DFT results

formula	space group	system	measured	theory	remark	ionisation energy [eV]
InAl2PAs2	I-4m2	(100) surface, 6.1 Å film	-	LDA	-	5.32
MoSeTe	R3m	two-dimensional crystal, 1L	-	PBE+D3(BJ)	doubtful	5.47
Cs3HF2(001) surface	Immm	film 12.8 angstroms in thickness	-	LDA	-	2.96
SnBiSbTe4	R3m	two-dimensional crystal, 2L	-	LAK	doubtful	4.74
ordered GeS0.5Te0.5(010) surface	Cm	film 17.9 angstroms in thickness	-	PBE	-	4.62
PAsO4	Pnma	two-dimensional crystal, 2L	-	rev-vdW-DF2	-	8.90
ordered Sn0.5Ge0.5S1.25Se0.75	-	two-dimensional crystal	-	WC	doubtful	5.88
beta-GaS	-	two-dimensional crystal, 1L	GaS (P63/mmc): ionisation energy = 6.5 eV (ultraviolet photoemission in ultrahigh vacuum)	PBEsol+D3	-	6.22
hexagonal CdTe(10-10) surface	P63mc	film 15.7 angstroms in thickness	CdTe (phase not stated): ionisation energy = 5.78 eV (p-type, quoted as hole affinity)	LDA	-	5.38
Janus SnSSe	P3m1	sheet, 2 layers	-	HSE06	doubtful	6.37
ordered Ge0.75Si0.25(10-10) surface	P63mc	3.4-Å-thick slab passivated with hydrogen	-	PBE	-	4.87
GeSi2N4(010) surface	P21/m	film 7.4 angstroms in thickness	-	HSE06@PBE	-	6.67